wurtzite CdS (P63mc): theory against experiment

C11. Calculations give 84.5 GPa with r2SCAN, 78.9 GPa with rev-vdW-DF2, 78.46 GPa with PBE, 79.06 GPa with PBE+D3(BJ), 84.43 GPa with r2SCAN+SOC, 85.5 GPa with r2SCAN+D4, 67.4 GPa with vdW-DF2, 74.66 GPa with revPBE+D3(BJ), 86.02 GPa with PBEsol, 77.1 GPa with revTPSS, 77.74 GPa with SevenNet-0+D3(BJ) (machine-learned potential), 71.2 GPa with BLYP, 86.2 GPa with PBE0 and 83.5 GPa with MS2. Measurements give 84.31 GPa (B4 (α-ZnS type), 300 K).

C13. Calculations give 44.65 GPa with r2SCAN, 45.39 GPa with PBEsol, 31.1 GPa with RPBE, 43.1 GPa with PBE0, 38.11 GPa with SevenNet-0 (machine-learned potential), 40.6 GPa with AM05, 50 GPa with LDA, 41.4 GPa with revTPSS, 37.83 GPa with PBE, 41.36 GPa with LAK, 44.03 GPa with PET-OMAD-S (machine-learned potential), 47.38 GPa with r2SCAN+D3(BJ), 47.6 GPa with r2SCAN0 and 49.1 GPa with HSE06+D3. Experiment gives 45.67 GPa (wurtzite, single crystal, 300 K, adiabatic), 51 GPa, 46.16 GPa (hexagonal, single crystal, 298 K) and 48 GPa (wurtzite, single crystal, isothermal, static bending and torsion).

Pressure slope of the gap. Calculations give 38 meV/GPa with r2SCAN+rVV10. In the lab it is 45 meV/GPa (direct).

Transverse speed of sound. Calculations give 1.893 km/s with PBEsol, 1.882 km/s with AM05, 1.82 km/s with r2SCAN+rVV10, 1.761 km/s with PBE+D3, 1.9 km/s with LDA, 1.851 km/s with PET-OMAD-S (machine-learned potential), 1.547 km/s with MACE-MPA-0+D3(BJ) (machine-learned potential), 1.936 km/s with PBE, 1.815 km/s with SevenNet-l3i5 (machine-learned potential), 1.994 km/s with HSE06, 1.852 km/s with PBE+rVV10L, 1.669 km/s with SevenNet-0+D3(BJ) (machine-learned potential), 1.633 km/s with SevenNet-l3i5+D3(BJ) (machine-learned potential) and 1.89 km/s with r2SCAN. Experiment gives 1800 m/s, or 1.8 km/s (hexagonal, point group 6mm, single crystal, shear mode).